First-principles data

Na$_{2}$GeWN$_{4}$ (space group Pc, monoclinic) by DFT-r2SCAN -> atomic volume 14.3 Å^3/atom
Pd$_{3}$Mg$_{2}$Li$_{4}$Si$_{3}$ (space group P3m1, trigonal) by DFT-r2SCAN -> lowest principal plasma energy 5.69 eV, integrated solar absorptance A$_{sol}$ of an optically flat surface 27 %, quasi-static Q$_{LSPR}$ (−ε$_{1}$/ε$_{2}$) at 633 nm 3.91, spectral reflectance at 633 nm 85 %, visible light transmittance of a film 10 nm thick 83 %
BaKP (space group F$\bar{4}$3m, cubic) by DD-r2SCANH with spin-orbit coupling -> calculated band gap 2.28 eV
lithium aluminate (LiAlO$_{2}$) (space group P4/nmm, tetragonal) by DFT-r2SCAN -> low-frequency dielectric constant 6.5
ZrTeS$_{2}$ (space group P2$_{1}$/m, monoclinic) by derived from perturbation theory for the dielectric response (r2SCAN) -> in-plane birefringence 1.294
Mn2FeB4 (space group Immm) by DFT-r2SCAN -> crystallographic density D$_{x}$ 6.05 g/cc, cohesive energy E$_{c}$ 5.40 eV atom⁻¹, DOS at E$_{F}$ 0.344 per eV per atom
Ga$_{4}$Cu$_{3}$AsSe$_{6}$ (space group R3, rhombohedral) by DFT-r2SCAN -> crystallographic density D$_{x}$ 5.50 g/cc, energy above the lowest-energy combination of other phases -2 meV atom⁻¹, cohesive energy E$_{c}$ 3.49 eV atom⁻¹
BaPdPtIn2 (space group I4mm) by isotropic Eliashberg theory in PBEsol -> superconducting T$_{c}$ within the isotropic approximation to Eliashberg theory 0.2 K
SnInO$_{3}$F (space group Amm2, orthorhombic) by r2SCAN+rVV10 with independent particles and HSE06's gap -> IPA optical dielectric constant 3.45, Abbe number 23.9, polarization anisotropy of the absorption onset 0.74 eV, photovoltaic efficiency limit for an absorber thickness of 500 nm 3.7 %, absorption coefficient at 589 nm 0.00 per μm
KSbS$_{2}$ (space group C2/c, monoclinic) by DFT-HSE06 -> formation energy per atom -0.80 eV atom⁻¹
Cs2(N3)Cl (space group P4/mmm), window: 50 400 by DFT-r2SCAN -> position of the strongest Raman peak between 50 and 400 cm⁻¹ 93 cm-1, Raman efficiency of the most intense line between 50 and 400 cm⁻¹ 822.6 10⁻⁹ per cm and steradian, Raman efficiency summed over all non-longitudinal modes between 50 and 400 cm⁻¹ 823.1 10⁻⁹ per cm and steradian, Raman peak area ratio A(strongest, 50–400 cm⁻¹)/A(total above 50 cm⁻¹) for non-LO modes 96 %, highest Γ-point phonon frequency without LO–TO splitting 2146 cm-1
yttrium oxytungstate (Y$_{2}$WO$_{6}$) (space group P2$_{1}$2$_{1}$2$_{1}$, orthorhombic) by DFT-HSE06 -> calculated band gap 4.83 eV
BiSI (space group P3m1) by r2SCAN+rVV10 -> calculated Kane parameter E$_{p}$ for the transition across the lowest direct bandgap 1.94 eV, calculated absorption onset offset E$_{onset}$ − E$_{g}$ 0.11 eV
Sc4Se4S (space group P-1) by r2SCAN, for the best-conducting or the mean polarisation -> E$_{pl}$ of the lowest plasmon mode (best-conducting or average polarization) 1.52 eV
SnKCsClF$_{3}$ (space group Pnma, orthorhombic) by r2SCAN+rVV10 -> atomic volume 22.4 Å^3/atom
Heusler VFe$_{2}$Si by DFT-r2SCAN -> crystallographic density D$_{x}$ 7.10 g/cc, energy above the lowest-energy combination of other phases -21 meV atom⁻¹, cohesive energy E$_{c}$ 5.03 eV atom⁻¹, DOS at E$_{F}$ 0.36 per eV per atom
Al$_{2}$MgCa$_{2}$ (space group Immm, orthorhombic) by DFT-r2SCAN -> integrated solar absorptance A$_{sol}$ of an optically flat surface 33 %, quasi-static Q$_{LSPR}$ (−ε$_{1}$/ε$_{2}$) at 532 nm 0.96, spectral reflectance at 532 nm 64 %, visible light transmittance of a film 10 nm thick 42 %, ΔR between polarizations at 532 nm 43 points
monoclinic InSe (space group C2/m), start: r²SCAN by GW (G0W0@r2SCAN) -> calculated band gap 1.72 eV [experiment: InSe (phase not stated): band gap 1.2 eV]
Ti$_{2}$O$_{3}$(OH)$_{2}$·2H$_{2}$O (space group P$\bar{1}$, triclinic) by DFT-r2SCAN -> atomic volume 8.9 Å^3/atom
CuTi$_{2}$Sb$_{3}$ (space group P$\bar{4}$m2, tetragonal) by DFT-r2SCAN -> atomic volume 19.7 Å^3/atom [experiment: volume 22.18 Å³/atom (diffraction)]
LuNaCl$_{4}$ (space group I$\bar{4}$2m, tetragonal) by r2SCAN+rVV10 -> calculated band gap 4.84 eV
GaAlSb2 (space group Pmc21) by r2SCAN+rVV10 -> atomic volume 28.8 Å^3/atom
BaP$_{2}$O$_{5}$F$_{2}$ (space group C2, monoclinic) by DFT (LDA) -> low-frequency dielectric constant 7.9
Hf2Ge2Te5Se (space group Cm), gap: G0W0, wavelength: 1064, thickness: 500 by derived from G0W0@r2SCAN -> calculated G₀W₀ quasiparticle band gap 0.67 eV
ZnCdPt$_{2}$ (space group P4/mmm, tetragonal) by DFT-PBEsol -> ρ(300 K) for 8 nm × 8 nm wire 14.8 μΩ·cm
CdMg$_{5}$Te$_{2}$O$_{12}$ (space group P1, triclinic) by DFT-r2SCAN -> crystallographic density D$_{x}$ 4.93 g/cc, energy above the lowest-energy combination of other phases 14 meV atom⁻¹, cohesive energy E$_{c}$ 4.57 eV atom⁻¹
NaBCl$_{4}$ (space group I4$_{1}$/a, tetragonal) by DFT-r2SCAN -> net spin moment 0.00 Bohr magnetons per atom
kesterite Cu2ZnGeS4 (space group I-4) by DFT-r2SCAN -> electronic dielectric constant 8.19 [experiment: Cu2ZnGeS4 (phase not stated): electronic permittivity 6.3 (Sellmeier extrapolation to infinite wavelength, spectroscopic ellipsometry)]
Au$_{2}$Ta$_{3}$LiH$_{4}$ (space group P4/mmm, tetragonal) by DFT-r2SCAN -> atomic volume 11.0 Å^3/atom
NiSn2 (space group I4/mcm) by DFT-r2SCAN -> crystallographic density D$_{x}$ 8.73 g/cc, energy above the lowest-energy combination of other phases 114 meV atom⁻¹, cohesive energy E$_{c}$ 3.75 eV atom⁻¹, DOS at E$_{F}$ 0.43 per eV per atom
CsClF (space group I4/mmm, tetragonal) by rev-vdW-DF2 -> calculated band gap 3.02 eV
Au$_{2}$ZnSiSe$_{4}$ (space group I$\bar{4}$, tetragonal) by r2SCAN+rVV10 -> m$_{e}$* 0.07 m0